First-principles data

PBEsol with the coupling to phonons predicts that CdIn3 in Pm-3m has a Sommerfeld coefficient of 6.95 mJ/(mol K²).
HSE06 gives BaCd2P2 in P-3m1 a calculated lowest direct bandgap of 1.54 eV. Experiment gives it a band gap of 1.46 eV (powder, photoluminescence).
r2SCAN gives MgAg2 in Cmcm a heat of formation of -0.15 eV per atom.
HSE06 gives Li2Zn3O4 in Pmm2 a heat of formation of -1.61 eV per atom.
r2SCAN predicts that CaMoN2 in P63/mmc has a heat of formation of -1.08 eV per atom.
r2SCAN gives BaBr2Cl4 in P2/m a magnetic moment of 0.00 Bohr magnetons per atom.
HSE06 gives cinnabar (mercury(II) sulfide) a calculated energy band gap of 2.52 eV. When it is measured, the band gap is 2.0 eV.
r2SCAN+rVV10 gives KCo2P2 in I4/mmm a heat of formation of -0.58 eV per atom.
r2SCAN predicts that sodium lanthanum titanate in R32 has a magnetic moment of 0.00 Bohr magnetons per atom.
r2SCAN+rVV10 predicts that InGeTe3 in R-3 has a volume per atom of 31.8 Å^3/atom.
r2SCAN with the coupling to phonons predicts that Th2Bi in I4/mmm has a Sommerfeld constant γ from r2SCAN of 6.93 mJ/(mol K²).
r2SCAN predicts that RbSr2Ta3O10 in P4/mmm has an effective mass of electrons of 0.44 m_0.
PBE0 predicts that BaPbBr3Cl in Pmc21 has a heat of formation of -1.81 eV per atom.
r2SCAN predicts that AgBr in P63/mmc has a high-frequency relative permittivity of 5.16, a frequency of the lowest-lying optical mode of 52 cm⁻¹, a wavenumber of the highest vibrational mode at the Brillouin zone center with TO–LO splitting of 130 cm⁻¹ and a frequency of Ag vibrating in phase with its periodic images of 64 cm⁻¹. As measured, AgBr (phase not stated) has an electronic permittivity of 4.68 (at 5 K or lower).
linear response in r2SCAN gives NaSn2 in P6/mmm an electron-phonon coupling constant λ (r2SCAN) of 0.90.
r2SCAN gives rubidium iodate in Cmc21 a volume per atom of 18.7 Å^3/atom. In the lab, RbIO3 (Pm-3m) shows a volume of 18.47 Å³/atom (diffraction).
phonons alone in r2SCAN, at 300 K predicts that CaPtSi3 in I4mm has a r2SCAN electron mean free path at 300 K of 7.9 nm.
r2SCAN gives LuCdIn in P-62m a theoretical density of 9.36 g/cm^3, an energy relative to competing phases of -16 meV/atom, a cohesion energy of 3.01 eV per atom and a N(EF) of 0.13 per eV per atom.
r2SCAN, of the electrons alone, at long wavelengths predicts that Zn2TeSe in R3m has a linear birefringence of 0.004 and a RI of 2.687.
DD-r2SCANH gives NaCa2SiN3 in C2/m a calculated energy band gap of 4.31 eV.
r2SCAN+rVV10 predicts that LiTi2TaS6 in P-3m1 has a smallest eigenvalue of the plasma frequency tensor of 0.57 eV, a fraction of incident solar radiation absorbed by a flat surface of 63 %, a plasmonic quality factor −ε1/ε2 at 633 nm of 0.00 and a reflectivity at 633 nm of 38 %.
r2SCAN+rVV10 gives Ba3Ga2Se6 in C2/c a heat of formation of -1.68 eV per atom.
r2SCAN+rVV10, from the optical spectrum predicts that Sc3Cd3CN in P3m1 has a free-carrier plasma frequency ωp of 3.95 eV.
r2SCAN+rVV10 gives actinium oxide iodide in P4/nmm a theoretical density of 7.35 g/cm^3, an energy relative to competing phases of -191 meV/atom and a cohesion energy of 5.82 eV per atom.
r2SCAN gives KBa3Bi4O12 in Im-3m a calculated energy band gap of 0.00 eV.
r2SCAN+rVV10, for the best-conducting or the mean polarisation predicts that Sr4In2N in I41/amd (remark: above a zero of ε1 at 0.60 eV that is too damped to count) has a first plasmon energy Ep (best-conducting or mean polarisation) of 7.02 eV.
r2SCAN predicts that Zr2Rh in P6222 has a magnetic moment of 0.00 Bohr magnetons per atom.
PBE predicts that Cs2GeI4 in Cmcm has a theoretical density of 4.06 g/cm^3, an energy relative to competing phases of 11 meV/atom and a cohesion energy of 2.53 eV per atom.
r2SCAN gives Rb2BaBeI6 in Cmc21 a magnetic moment of 0.00 Bohr magnetons per atom.
HSE06 predicts that Li2VO2N in Cmcm has a calculated lowest direct bandgap of 3.73 eV.
r2SCAN+rVV10 predicts that RbIClF in P21/m has a magnetic moment of 0.00 Bohr magnetons per atom.
r2SCAN+D4 gives BSeBr in P21 a magnetic moment of 0.00 Bohr magnetons per atom.